1. CaCoNiSi2 (I-4m2): r2SCAN density of electronic states g(E) within roughly 0.4 eV on either side of the Fermi level 0.614 states/eV per atom
2. lithium niobate-type zinc metagermanate: LDA energy at which optical absorption first reaches 10 per micrometre 3.610 eV, 589 nm reflectivity 15.35 %, index of refraction at 589 nm 2.288, extinction coefficient at 589 nm 0.016, index of refraction at 193 nm 2.325, extinction coefficient at 193 nm 0.678
3. LaTi2B2 (I4/mmm, tetragonal): MACE-MPA-0 (machine-learned potential) incompressibility 57 GPa
4. NbMo4PtAl2 (Pm): HSEsol+SOC density of electronic states g(E) within roughly 0.2 eV on either side of the Fermi level 0.475 states/eV per atom
5. CsGeN (P4/nmm): r2SCAN formation energy 0.10 eV atom⁻¹
6. ordered W0.8Mo0.2N (P-6m2, hexagonal), (11-20) plane strained biaxially by -1.5%: PBEsol density of electronic states g(E) within roughly 0.2 eV on either side of the Fermi level 0.516 states/eV per atom, ΔE vs. the undeformed cell 11.82 meV/atom, mean in-plane stress σ_∥ (positive = tensile) -12.58 GPa
7. CrSn4C5 (P3m1, trigonal): PBEsol+DMFT computed E_gap 0.00 eV
8. CrRhAs (P-62m, hexagonal), parallel spins: SOGGA11 net magnetization 1.23 μB/atom
9. BaBiF6 (R-3m, rhombohedral), external pressure of 8 GPa: OFR2 mean atomic volume 14.3 A^3/atom
10. RbLiSe (P4/nmm, tetragonal), -2.4% [100] uniaxial strain: PET-OMat-S+D3(BJ) (machine-learned potential) lowest optical-branch frequency at the BZ center (negative for an imaginary mode) 71.24 cm^-1
11. Hf5ZrAlAs2 (Amm2, orthorhombic): HSE06 mean atomic volume 19.7 A^3/atom
12. InGa4AlN6 (Pmm2, orthorhombic): LDA (remark: doubtful: it includes the strain energy of another functional's geometry) formation energy -0.76 eV atom⁻¹
13. BaFe4InO7 (F-43m): rMS-RPBEl (remark: not the ground state) net magnetization 1.31 μB/atom
14. W2O5 (C2/c), -3% biaxial strain in the (001) plane, other dimensions held: HSE06 ΔE vs. the undeformed cell 29.21 meV/atom, mean in-plane stress σ_∥ (positive = tensile) -13.72 GPa
15. ZrS5 (Cmcm, orthorhombic): rev-vdW-DF2 computed E_gap 0.00 eV
16. Cs2Lu2Bi2S (I4/mmm, tetragonal), +0.8% [100] uniaxial strain: PBEsol computed E_gap 0.00 eV
17. CaAgS2 (P4/mmm): SevenNet-l3i5 (machine-learned potential) (remark: without LO-TO splitting) highest Γ-point phonon frequency 302 cm^-1
18. MgHgPt3Si (R3m, rhombohedral): r2SCAN+D3(BJ) mean atomic volume 16.2 A^3/atom
19. CrFCl2 (Immm), +2% biaxial strain in the (001) plane: vdW-DF-C09 CBM effective mass 0.92 m₀
20. potassium ferrate (Cmcm, orthorhombic): PBE0 largest local magnetic moment (spin contribution) 1.536 Bohr magnetons
21. ordered Ba0.5Ca1.5Ni3Cu (R3m, rhombohedral): r2SCAN formation energy -0.02 eV atom⁻¹
22. Rb2LaReN4 (I-4, tetragonal), lattice parameters set to K2LaReN4 values: TM (remark: doubtful) hole effective mass (harmonic mean over directions) 2.616 m₀
23. C10H3Br2Cl2IN2 (P1, triclinic), external pressure of 1 GPa: HSE06+D3 mean atomic volume 15.9 A^3/atom; vs measured: C10H3Br2Cl2IN2 (P1) at ambient pressure: volume 16.71 Å³/atom (110 K, diffraction)
24. MnCo3 (P6_3/mmc, hexagonal): PET-OMat-S (machine-learned potential) elastic stiffness coefficient c44 116.0 GPa, isotropic Poisson ratio (VRH) 0.113, polycrystalline longitudinal sound velocity 5.843 km s⁻¹, transverse sound velocity v_t of the polycrystalline aggregate 3.858 km s⁻¹, Debye temperature (elastic) 578.5 K